DFT results

cubic Mg2Pd6B (magnesium palladium boride) (Fm-3m), +3% [110] uniaxial strain by PBEsol => cell volume per atom 14.4 Å3/atom
Hf6N6TeS2 (P-31m) by r2SCAN => bulk elastic modulus 167 GPa
Al3BNP3 (Cm), -1% biaxial strain in the (010) plane by HSE06 => calculated E_g 1.09 eV
ZrCo6Ge6 (P6/mmm) by optB86b-vdW => calculated E_g 0.00 eV
Pt6Cu8SnPb (P-1), -1% biaxial strain in the (001) plane by r2SCAN => near-Fermi-level density of states (DOS, window half-width ≈ 0.4 eV) 0.319 states/eV per atom, ΔE vs. the undeformed cell 2.026 meV atom⁻¹, avg. in-plane stress (+ = tension) -2.260 GPa
tetragonal MgPt4PdSb (magnesium platinum palladium antimonide) (P4/mmm) by r2SCAN => unit-cell parameter a 3.963 Å, c 7.539 Å, crystal density 14.49 g cm⁻³, average nearest-neighbor distance 2.711 Å, shortest Sb nearest-neighbour distance 2.678 Å, first-shell Sb bond distance (max.) 2.678 Å
rhombohedral RbInS2 (rubidium indium sulfide) (R-3m) by r2SCAN => hole effective mass m_h* harmonically averaged over directions 0.715 mₑ, polycrystalline shear modulus in the Voigt-Reuss-Hill approximation 24.21 GPa, E_Hill 62.26 GPa, c11 80.85 GPa, c12 38.33 GPa
tetragonal B2CO (I-42d) by r2SCAN => hole effective mass m_h* harmonically averaged over directions 0.665 mₑ
BaAlCuTe2Se (Cmc21) by r2SCAN => enthalpy of formation -0.94 eV atom⁻¹
rhombohedral CoPtGeSi3 (R3m) by PBEsol => near-Fermi-level density of states (DOS, window half-width ≈ 0.2 eV) 0.212 states/eV per atom, polycrystalline shear modulus in the Voigt-Reuss-Hill approximation 44.89 GPa, E_Hill 123.3 GPa, c11 230.6 GPa, c12 113.1 GPa, c13 142.1 GPa
orthorhombic RbAu2As (rubidium gold arsenide) (Cmcm) by HLE16 => hole effective mass m_h* harmonically averaged over directions 1.002 mₑ
N (R-3c), +1.2% shear strain between [1-100] and [11-20] by r²SCAN+D4 => calculated E_g 7.71 eV; vs observed: N2 (Pa-3): optical gap 8.5 eV (film, 6 K, VUV absorption)
full-Heusler MnCo2Si, -2.4% isotropic strain within the (001) plane by HSE06 => net magnetization 1.25 Bohr magnetons per atom; vs observed: unstrained MnCo2Si (L2_1 full Heusler, Fm-3m): saturation moment per atom 1.275 μB
monoclinic ZnGe2O5 (C2/c) by PBEsol => cell volume per atom 11.5 Å3/atom
tetragonal Co-Pd compound CoPd4 (I4/mmm), magnetic ordering: UUD by PBEsol => calculated E_g 0.00 eV
Cu2MnSiS3Se (Cm), at 5 GPa by HSE06 => net magnetization 0.62 Bohr magnetons per atom